Crystal  Space group  Theory  Result  expt.
barium monosilicide  Cmcm, #63  r²SCAN+rVV10  cell volume per atom 31 A^3/atom  volume 30.97 Å³/atom (diffraction)
Ge3SeS2  Pnma  r²SCAN  total magnetic moment per atom 0.0 μB per atom  -
rubidium telluride  P63/mmc, #194  r²SCAN with independent particles and HSE06's gap, at long wavelengths  zero-frequency birefringence at the independent-particle level 0.050; static refractive index in the independent-particle approximation 2.04  -
Pt2GaAl2  P-3m1, #164  PBE  cell volume per atom 17 A^3/atom  -
K2Sr2ThO5  C2/m, #12  r²SCAN, Reuss's bound at 300 K  bulk modulus (Reuss bound) at room temperature calculated with r²SCAN 68.3 GPa  -
NaCl  F-43m  r²SCAN  total magnetic moment per atom 0.0 μB per atom  -
(HF)4(NO2F)  P1, #1  optB86b-vdW  crystallographic density D_x 1.74 g cm⁻³; E_compound − E_competing phases 10 meV atom⁻¹  -
Li2CoGaO4  P63mc, #186  r²SCAN+U  calculated bandgap 2.7 eV  -
LiRaF3  P63/mmc, #194  HSE06  cell volume per atom 14 A^3/atom  -
Li2Pt2H3  Pmmm, #47  phonons alone in r²SCAN, at 300 K  r2SCAN electron mean free path at room temperature 29.5 nm  -
Tl3NbO4  P63, #173  r²SCAN  total magnetic moment per atom 0.0 μB per atom  -
Ge2Cl  P-3m1, #164  r²SCAN+D4, averaged at 300 K  average hole effective mass 0.47 m_e  -